formula & symmetry & system & method & remark & result & experimental value \\
\hline
HfIrGa5 & P4/mmm, No. 123 & - & hybrid DFT (HSE06) & doubtful: it includes the strain energy of another functional's geometry & formation energy -0.50 eV/atom & - \\
Zr5MnSb2 & I4/mcm, No. 140 & - & DFT (PBEsol) & - & magnetic moment 0.14 μB per atom & - \\
Hf3Ti2C2N3 & Imm2, No. 44 & neutral carbon vacancy defect (Vac_{C}) (next to 2 Hf and 4 Ti), 50-atom host supercell, chemical potentials taken from the elemental phases & hybrid DFT (HSE06) & doubtful: it includes the strain energy of another functional's geometry & defect formation enthalpy ΔHf 1.13 eV & - \\
LiBa2AgP2 & P-6m2, No. 187 & (11-20) slab, 4.4 Å thin film & hybrid DFT (HSE06) & - & computed band gap 1.13 eV & - \\
Pd3Cu & Pm-3m, No. 221 & (311) slab, 11.5 Å thin film & hybrid DFT (HSE06) & - & vacuum work function 4.91 eV & - \\
alpha-lithium azide & - & (010) slab, 11.5 Å thin film & DFT (PBEsol) & - & ionization energy 5.86 eV & - \\
Zr2NbTe6 & C2/m, No. 12 & free-standing 2D crystal, layer count 1 & rVV10 & - & cleavage energy Ecl 0.42 J/m² & - \\
FeB & I41/amd & - & DFT (PBEsol) & - & mean atomic volume 7.8 Å^3/atom & FeB (Pnma): volume = 8.23 Å³/atom (300 K, diffraction) \\
Ta2Ni3Zn & P6_3/mmc, No. 194 & (10-10) slab, 8.4 Å thin film & AM05 & doubtful: it includes the strain energy of another functional's geometry & surface energy γ 3.15 J/m² & - \\
InSb2O4Br & P4/mmm & Cl substituting for Br, 1 in 4 & DFT-LDA & doubtful: it includes the strain energy of another functional's geometry & substitution energy -0.21 eV & - \\
Pu2Zn3Pd & R-3m & - & DFT (r2SCAN) & not the ground state; doubtful: it includes the strain energy of another functional's geometry & mixing energy relative to PuZn2 and PuPd2 in the Fd-3m structure -32.14 meV per atom & - \\
Cs2SrZn2S4 & C2/m, No. 12 & (010) slab, 8.1 Å thin film & HISS & - & E_vac − E_CBM 2.15 eV & - \\
Pt3Cu4 & R3 & Zn substituting for Pt, 16.7% Zn & HSE03 & - & average DOS within approximately ±0.4 eV of the Fermi level 0.293 states/eV per atom & - \\
211 MAX phase Hf2AlC & - & - & PET-OMAD-S (machine-learned potential) & - & mean atomic volume 16.3 Å^3/atom & - \\
Mo2GaC MAX phase & - & - & DFT-LDA & - & average DOS within approximately ±0.4 eV of the Fermi level 0.590 states/eV per atom & - \\
Sc2In3GaN6 & P3m1, No. 156 & germanium atom occupying an indium lattice site (Ge_{In}) (site 1 of 3), site fraction 1/9 & DFT (r2SCAN) & - & length of lattice vector a 3.222 Å; unit-cell edge length c 15.56 Å; doped-site bond distance d_avg, averaged over the 6 nearest neighbours 2.206 Å; change in cell volume per atom -0.638 % & - \\